Computed values

| Compound | Symmetry | Case | Theory | Remark | Cell volume per atom [Å^3/atom] | lab value |
|---|---|---|---|---|---|---|
| Cd3HgTe4 | Pmm2 | - | Stillinger-Weber (force field) | - | 34 | - |
| ZnAlAsSe | R3m | -1% biaxial strain in the (0001) plane | DFT-PBEsol | - | 22 | - |
| AuZn4 | I4/mmm | - | DFT-HSE06 | doubtful: this method may have relaxed the cell to another structure than the given one | 16 | - |
| Mg2Hg2ZnS5 | R3m | (11-20) in-plane biaxial strain of -1.5% | MACE-MPA-0 (machine-learned potential) | - | 24 | - |
| KNa2BiBr6 | R3 | (0001) in-plane biaxial strain of +0.8% | DFT-r2SCAN | - | 34 | - |
| VWN | Imma | - | r2SCAN+SOC | - | 11 | - |
| LaNiO4 | P-1 | uniaxial [001] strain of +1% | DFT-PBEsol | - | 13 | - |
| ScNi4In | F-43m | - | WC | - | 13 | - |
| TiReSeTe3 | P3m1 | - | rVV10 | - | 26 | - |
| YZrSnC | P-6m2 | - | DFT-PBEsol | - | 19 | - |
| AgNCO | P2_1/m | - | r2SCAN+D3(BJ) | - | 14 | volume = 14.89 Å³/atom (diffraction) |
| TiIrAl4 | Cmmm | - | HISS+SOC | - | 18 | - |
| layered antiperovskite Li7O2Br3 | I4/mmm | - | MACE-MPA-0 (machine-learned potential) | - | 14 | volume = 14.66 Å³/atom (diffraction) |
| PbCd2SeS2 | Cm | - | MS1 | - | 30 | - |
| CaZnO2 | P4/mmm | - | AM05 | - | 12 | - |
| PdAuAgIn | I-4m2 | (100) in-plane biaxial strain of -3.6% | DFT-r2SCAN | - | 17 | - |
| ordered Sn0.125Si0.875 | Cm | (001) in-plane biaxial strain of +0.8% | DFT-PBEsol | - | 22 | - |
| GaAl3N3P | Amm2 | at 15 GPa | BEEF-vdW | - | 12 | - |
| AgHg2BSe4 | Pmn2_1 | - | PET-MAD-S 1.6 (machine-learned potential) | - | 24 | - |
| Mg3NSb | Pm-3m | at 4 GPa | optB88-vdW | - | 16 | - |
| Ca2RuN2 | I4/mmm | - | SevenNet-l3i5 (machine-learned potential) | - | 16 | - |
| Rb3ClI2 | Immm | - | MS1 | - | 47 | - |
| K2PbHgCl6 | R3 | - | vdW-DF2 | - | 33 | - |
| ScW5 | Cmmm | - | PET-MAD-S 1.6 (machine-learned potential) | - | 16 | - |
| Al3NP2 | Imm2 | at 5 GPa | DFT-r2SCAN | - | 16 | - |
| FePt2Ni | P4/mmm | uniaxial [001] strain of -1.5% | EAM (force field) | - | 13 | - |
| ordered Ge0.5Si0.5O2 | I-4 | - | mBEEF | - | 15 | - |
| magnesium ditelluride | Pnnm | - | DFT-PBEsol | - | 30 | MgTe2 (Pa-3): volume = 28.89 Å³/atom (diffraction) |
| V2Ni | Fmmm | - | r2SCAN-L | - | 12 | - |
| Zr3Mn3Co3SiGe2 | Imm2 | - | MACE-MPA-0 (machine-learned potential) | - | 14 | - |
| spinel zinc gallate | - | - | PBEsol+D3(BJ) | - | 10 | - |
| MgGa2HfO6 | R3 | - | r2SCAN+D3(BJ) | - | 10 | - |